First-principles data

According to r2SCAN+rVV10, wurtzite-structure GaN containing 16.7 at.% zinc and 16.7 at.% hafnium relative to total cations ((0001) thin film under 0% biaxial strain, one quasirandom Ga32Zn8Hf8N48 supercell) (remark: not checked against measurements) has a piezoelectric coupling coefficient k_t^2 of 7.4 %.

At the r2SCAN level, an In atom (bonded to 5 O; 2.56 Å from the defect) at an O vacancy holding one H (charge -1; as H on metal; the missing O was bonded to 2 In and 1 Ga; nearest metals In at 1.6 Å, In at 2.0 Å, In at 2.9 Å, In at 3.5 Å and Ga at 3.5 Å) in InGaZnO4 in a low-density amorphous state at 5.24 g/cm³ (remark: such values missed their lab check, which had only other elements; a learned potential made the glass; metals trap two of the electrons, and in HSE06 such forms are almost never as stable as charge +1) shows a ¹¹⁵In C_Q of 340 MHz and an EFG asymmetry parameter η of 0.48.

According to r2SCAN+rVV10, Ba-substituted perovskite SrTiO3 (1 Ba on Sr sites per 4 formula units) ((001) film at +1% biaxial strain, space group Pmm2) (remark: not checked against measurements; for one orientation of the dopants) has a largest O displacement magnitude u_max from ideal positions of 0.04 Å.

At the r2SCAN level, a substitutional phosphorus impurity at the silicon site in Hf1 O4 Si1 (space group I41/amd) (total magnetization (μB): 0 for q = -1, 1 for q = -2) (remark: it has rearranged away from the named sites; one charge is never the lowest (negative U); one charge would lose its carrier to a band; such values missed their lab check) shows an energy released on relaxing charge state -1 from the equilibrium geometry of charge state -2 to its own of 2.28 eV, a Huang–Rhys factor in charge state -1, starting from the geometry of charge state -2 of 54, an accepting-mode phonon energy ħΩ for charge state -1, along the -1/-2 configuration coordinate of 39 meV, an accepting-mode phonon energy ħΩ for charge state -2, along the -1/-2 configuration coordinate of 37 meV and a full width at half maximum of the emission band at 0 K for hole capture at charge -2 of 0.62 eV.

According to r2SCAN, wurtzite AlN doped with B (16.7% of all cation sites), with the dopants restricted to alternating c-planes (free of stress, Al40B8N48 per cell, coherent 180° polarization switching through the hexagonal layered form) has a half the switched polarization along c of 144.3 μC cm⁻².

According to rev-vdW-DF2//r2SCAN+rVV10, SiH3(NMe2) adsorbed on hydroxylated bixbyite In2O3(111), with 3.4 bridging OH per nm² (coverage 0.56 per nm², intact) (remark: not checked against measurements; a bond of the surface opens) has an energy of adsorption, negative when adsorption is favorable of -1.05 eV.

At the harmonic transition-state theory on r2SCAN+rVV10//rev-vdW-DF2 level, the Mo(110) surface reaction AlH3(N(CH3)3) → AlH3 + N(CH3)3 (all species adsorbed) (remark: the same calculation in rev-vdW-DF2 missed its lab check on barriers; the barrier may be too low, as DFT didn't follow the whole path; it probably has a faster way to split) shows a log10 k_fwd (s⁻¹) at 200 °C of -2.2, a log10 k_fwd (s⁻¹) at 300 °C of 0.4, a log10 k_fwd (s⁻¹) at 400 °C of 2.3, a log10 of the backward rate constant in site⁻¹ s⁻¹ at 300 °C and unit coverages of 5.3 and a log10 of the fraction of gas-phase collisions with the surface that lead to reaction at 300 °C of 0.0.

According to LAK on r2SCAN geometries, an O atom (bonded to 1 In, 1 Ga and 2 Zn; 3.02 Å from the defect) at an O vacancy holding one H (charge +1; as H on metal; the missing O was bonded to 1 Ga and 2 Zn; nearest metals Ga at 1.8 Å, Zn at 2.0 Å, Zn at 2.3 Å, Zn at 2.9 Å and Zn at 3.2 Å) in amorphous In-Ga-Zn oxide (In:Ga:Zn = 5:1:3) (remark: such values missed their lab check; a learned potential made the glass) has a ¹⁷O C_Q of -1.82 MHz.

According to optB88-vdW//rev-vdW-DF2, the elementary step CH3N* + * → CH3* + N* on Ru(10-15) (remark: the same calculation in rev-vdW-DF2 missed its lab check) has a reaction barrier measured from the adsorbed reactant of 1.34 eV.

According to RPBE-D3//r2SCAN+rVV10, SiCl4 on the (001) face of fluorinated monoclinic HfO2 with 7.6 bridging F/nm² (undissociated, 0.95 molecules/nm²) (remark: not checked against measurements; one of several forms of this termination; the surface is metastable, as it has a lower form; at best metastable, as a reacted form is lower in r2SCAN+rVV10) has an energy of adsorption, negative when adsorption is favorable of -0.40 eV.

At the r2SCAN level, (O2)_i in amorphous In–Ga–Zn–O (In:Ga:Zn = 1:3:2) (charge 0, O2 molecule with spin multiplicity 3, neither oxygen atom bound to a metal) (remark: a learned potential made the glass) shows an O–O bond length of 1.203 Å, a maximum harmonic wavenumber ν̃_max of the defect atoms, host held fixed of 1589 cm⁻¹ and a ⟨q_Bader⟩ of those O atoms of -0.06 e.

At the B3LYP-D4/C-PCM with 12 explicit outer waters level, [Cd(C2O4)(H2O)4](aq) (octahedral, singlet, ligand bound by 2 carboxyl O; ligand, in any protonation state: oxalate) shows an average Cd–O(carboxyl) bond length of 2.311 Å, an average Cd–O_w bond distance of 2.345 Å, a number of solute–H···OH₂ hydrogen bonds to the outer waters of 8 and a number of hydrogen bonds accepted from outer-sphere water molecules of 6.

According to RPBE//rev-vdW-DF2, Ti(cyclo[CCHCHCHCH])(N(CH3)2)3 adsorbed on N/Ti-terminated TiN(100) (remark: the same calculation in rev-vdW-DF2 missed its lab check) has a formation energy relative to Ti(s), CH4(g), NH3(g) and H2(g) of 12.80 eV.

At the harmonic transition-state theory on optB88-vdW//rev-vdW-DF2 level, the reaction Co(tmeda)Cl2* → CoCl2* + tmeda* on Si-terminated CoSi2(111) (tmeda: tetramethylethylenediamine) (remark: the same calculation in rev-vdW-DF2 missed its lab check on barriers; the barrier may be far too high, as the path may not begin at the reactant's lowest pose; only an estimate, as no saddle converged) shows a log10 k_fwd (s⁻¹) at 200 °C of 6.5, a log10 k_fwd (s⁻¹) at 300 °C of 7.3, a log10 k_fwd (s⁻¹) at 400 °C of 7.9, a log10 of the backward rate constant in site⁻¹ s⁻¹ at 300 °C and unit coverages of 1.6 and a log10 of the fraction of gas-phase collisions with the surface that lead to reaction at 300 °C of 0.0.

At the r2SCAN level, a substitutional ruthenium impurity at the tantalum site in B-Ta2O5 (space group C2/c) shows a Bader charge on Ru for defect charge state q = -3 of 1.44 e.

At the optB88-vdW//rev-vdW-DF2 level, hexagonal TiB2 (remark: not checked against measurements) shows a formation energy of -1.06 eV atom⁻¹. As measured, it has a formation enthalpy of -323.9 kJ/mol.

At the HSE06 on r2SCAN geometries level, an In atom (neighbours O at 2.11, 2.13, 2.14, 2.19 and 2.27 Å; nearest metal In at 3.12 Å; 5.43 Å from the defect) at an O vacancy holding one H (charge 0; as H on metal; the missing O was bonded to 4 In; nearest metals In at 1.9 Å, In at 2.3 Å, Zn at 2.6 Å, In at 2.8 Å and In at 2.9 Å) in non-crystalline In–Ga–Zn oxide with [In]:[Ga]:[Zn] = 10:1:1 (remark: a learned potential made the glass; it may ionize in a larger cell; this form is never the stable one in HSE06) shows an integrated s spin density within the atom's PAW sphere of 0.003 electrons, a l = 1 projected spin population in the atom's PAW augmentation sphere of 0.000 electrons and a spin-up minus spin-down d occupation in the atom's PAW sphere of 0.000 electrons.

At the ωB97X-D3(BJ) level, the gas-phase ligand exchange SiHCl3 + Al(N(CH3)2)3 → SiCl3N(CH3)2 + AlH(N(CH3)2)2 shows a R_Si–H (reacting bond in reactant 1) of 1.47 Å, a BO_Mayer(Si–H) of the reacting bond in reactant 1 of 0.94, a net charge on the Si atom in reactant 1 by Hirshfeld partitioning of 0.35 e, a R_Al–N (reacting bond in reactant 2) of 1.78 Å, a Mayer bond order (MBO) of the reactive Al–N bond in the second reactant of 1.11 and a Hirshfeld charge on Al in the second reactant of 0.58 e.

According to r2SCAN+rVV10, the reaction Si-N + H2O → Si-OH + H-N of one molecule with one Si-N bond in amorphous SiOCN with 11% H (modelled as Si40O40N18C10H14) (at one 1.73 Å bond picked for a low transition state, with the attacked Si bonded to 2 O, 1 N and 1 C, and the leaving N to 3 Si at angles of 107° and 135° to the bond, before the molecule comes) (remark: the glass is a bond-switching model) has an atoms-in-molecules (AIM) charge on the Si undergoing attack of 3.07 e and an AIM charge on the departing nitrogen atom of -2.31 e.

At the r2SCAN-D4//ωB97X-D3(BJ) level, gaseous CuH(dmap) (name: (1-dimethylamino-2-propoxo)hydridocopper) (remark: not checked against measurements) shows a first vertical ionization energy of 7.99 eV, a first adiabatic ionization energy (cation relaxes to a rearranged structure) of 5.80 eV and an EA_adiab of 1.56 eV.

According to HISS, an interstitial magnesium atom in Si (total magnetization (μB): 1 for q = +1, 0 for q = 0) (remark: depends on the cell's size) has a ΔQ (+1/0) of 0.15 amu^½ Å and a largest single-atom relaxation between charge states +1 and 0 of 0.00 Å.

According to ωB97M-V//ωB97X-D3(BJ), gaseous W(OH)2Cl2 has a ground-state spin degeneracy 2S+1 of 3.

At the r2SCAN+rVV10//rev-vdW-DF2 level, the elementary step CH3C(N)CH2O* + * → CH3C(CH2)N* + O* on Cu(111) (remark: not checked against measurements) shows a Δ_rE for separately adsorbed species of 0.37 eV.

At the LAK with a full core hole on r2SCAN geometries level, an O atom (neighbours Zn at 1.94 Å (which has 4 O), In at 2.05 Å (6 O), In at 2.11 Å (6 O)) in non-crystalline In–Ga–Zn oxide with [In]:[Ga]:[Zn] = 2:1:1 (sample 4, generated by quenching, no defect introduced, smeared by 1 eV, energy axis anchored to the peak position measured for ZnO) (remark: such values missed their lab check; a learned potential made the glass) shows an O K-edge XANES onset energy at σ = 0.25 Mb of 530.93 eV, a center of mass of the O K-edge XAS spectrum between 528 and 548 eV of 538.67 eV, a X-ray absorption peak energy E_p (O K edge, 1st of 3 peaks) of 533.6 eV, an O K-edge absorption peak energy (2nd of 3 peaks) of 537.5 eV and an O K-edge photoabsorption peak location (no. 3 of 3) of 542.5 eV.